Calculated properties

PET-MAD-S 1.6+D3(BJ) (machine-learned potential) gives monoclinic C₅H₅F₃Zr (P2₁/m) (at p = 1.5 GPa) a volume per atom of 10.5 Å³/atom.
DFT-r2SCAN gives cubic RhPt₃ (Pm-3m) (+1.2% (001) biaxial strain) a volume per atom of 15.0 Å³/atom.
PET-OMat-S (machine-learned potential) gives monoclinic Rb₄ZnCdGeSn (Cm) (Cm chemical order, 50% hetero-pairs) a volume per atom of 39.9 Å³/atom.
r2SCAN+D3(BJ) gives C14N2H6SeS (P1) (at 6 GPa) a volume per atom of 9.0 Å³/atom.
SevenNet-l3i5 (machine-learned potential) predicts that MnNi6Al (P4/mmm) has a volume per atom of 11.0 Å³/atom.
PET-OMat-S (machine-learned potential) predicts that rhombohedral IrRhNi₂Al₄ (R-3m) has a volume per atom of 13.0 Å³/atom.
PET-OMAD-S (machine-learned potential) gives LaOs4As12 (Im-3) (at 9 GPa) a volume per atom of 17.3 Å³/atom.
DFT-PBEsol predicts that Ca3GeO (Imma) has a volume per atom of 20.4 Å³/atom. As measured, Ca3GeO (Pm-3m) has a volume of 21.14 Å³/atom (diffraction).
HSE06+D3 gives As2Se3 (C2/m) (at 3 GPa) a volume per atom of 21.8 Å³/atom. When As2Se3 (C2/m) at ambient pressure is measured, the volume is 23.13 Å³/atom (diffraction).
DFT-PBEsol gives orthorhombic Fe₆Pt₅Ni (Immm) a volume per atom of 13.0 Å³/atom.
DFT-PBEsol gives Cr6FeCoB4 (Amm2) (-1.6% biaxial strain in the (001) plane) a volume per atom of 8.7 Å³/atom.
SOGGA11 predicts that rhombohedral In₃Al₂P₄As (R3m) has a volume per atom of 24.2 Å³/atom.
DFT-PBEsol gives cubic Au₂CoSn (F-43m) a volume per atom of 16.5 Å³/atom.
DFT-r2SCAN predicts that α-cristobalite GeO₂ (P4₁2₁2) (+0.8% (100) biaxial strain) has a volume per atom of 14.9 Å³/atom. In the lab, unstrained GeO2 (P42/mnm) shows a volume of 9.22 Å³/atom (diffraction).
DFT-r2SCAN gives tetragonal As₂S₂Te (I4/mmm) a volume per atom of 22.2 Å³/atom.
DFT-HSE06 gives rhombohedral CdZn₆Se₇ (R3m) a volume per atom of 23.9 Å³/atom.
DFT-r2SCAN gives Pb4Hg4Se2Te3S3 (Pm) a volume per atom of 28.8 Å³/atom.
MACE-MPA-0 (machine-learned potential) predicts that cubic TlYbBr₃ (Pm-3m) has a volume per atom of 36.7 Å³/atom.
LAK predicts that cubic LiTaPtZn (F-43m) has a volume per atom of 14.8 Å³/atom.
PET-MAD-S 1.6 (machine-learned potential) predicts that rhombohedral Pb₃CdSe₂Te₂ (R-3m) (+1.5% (11-20) biaxial strain) has a volume per atom of 30.7 Å³/atom.
BEEF-vdW predicts that tetragonal SrZn₂InGe (I4mm) has a volume per atom of 23.5 Å³/atom.
DFT-PBEsol gives tetragonal RhNi₅Cu₄ (P4/mmm) a volume per atom of 11.1 Å³/atom.
DFT-PBEsol gives monoclinic Ca₂V₃O₈ (C2/m) (+0.75% (001) biaxial strain) a volume per atom of 11.7 Å³/atom.
PBE+U gives orthorhombic Ba₂CaV₂O₇ (Cmc2₁) a volume per atom of 13.8 Å³/atom.